r2SCAN meta-GGA gives a (100)-oriented surface of tetragonal Zr4N5 (space group I4/m) (14.4 Å film) an E_vac − EF of 2.22 eV.
r2SCAN meta-GGA gives the neutral point defect Sn_Pb (site 1 of 4) in monoclinic Pb4Cd3SnSe8 (space group Pm) (32-atom cell) a computed widest gap in the density of states around EF of 0.399 eV and a computed HOMO-LUMO gap of 0.399 eV.
HSE12s gives the point defect Pb_Pd (site 2 of 2) in TiAl3-type Pd3In (space group I4/mmm) (1 in 24) a DOS within ~0.4 eV of EF of 0.281 states/eV per atom.
HSE06 hybrid DFT predicts that TiRh2Sn (space group I4/mmm) has a DOS within ~0.4 eV of EF of 0.242 states/eV per atom.
r2SCAN meta-GGA predicts that a (10-10)-oriented surface of hexagonal Hf3Ir2RhAl3 (space group P-62m) (6.2 Å film) has a computed bandgap energy of 0.00 eV.
r2SCAN-L predicts that hexagonal molybdenum phosphide has a DOS within ~0.4 eV of EF of 0.411 states/eV per atom.
r2SCAN meta-GGA predicts that monoclinic Ru3Cu8 (space group C2/m) has a length of lattice vector a of 8.142 Å, a b-axis lattice constant of 3.696 Å and a unit-cell parameter c of 9.315 Å.
PET-OMat-S (machine-learned potential) gives Au substituting for Pd in BaPdCuGa2 (space group Cmme) (1 in 6) a substitution energy E_sub of 0.36 eV.
r2SCAN meta-GGA gives tetragonal Ti2Mo2Ru (space group I4/mmm) a length of lattice vector a of 3.109 Å, a unit-cell parameter c of 15.69 Å, a density ρ of 8.511 g/cm^3, a mean nearest-neighbour distance of 2.660 Å and a shortest interatomic contact of 2.647 Å.
r2SCAN meta-GGA predicts that a (010)-oriented surface of monoclinic Cs3IrF6 (space group C2/m) (6.4 Å film) has a γ_surf of 0.24 J m⁻².
HSE06 hybrid DFT predicts that a (001)-oriented surface of tetragonal CaPt4Ge2 (space group P4_2/mnm) (7.9 Å film) has a computed bandgap energy of 0.00 eV.
MS0 gives monoclinic silver indium selenide (space group P2_1) a computed bandgap energy of 0.00 eV. Experimentally, AgInSe2 (I-42d) has a band gap of 1.2 eV (powder, optical band gap).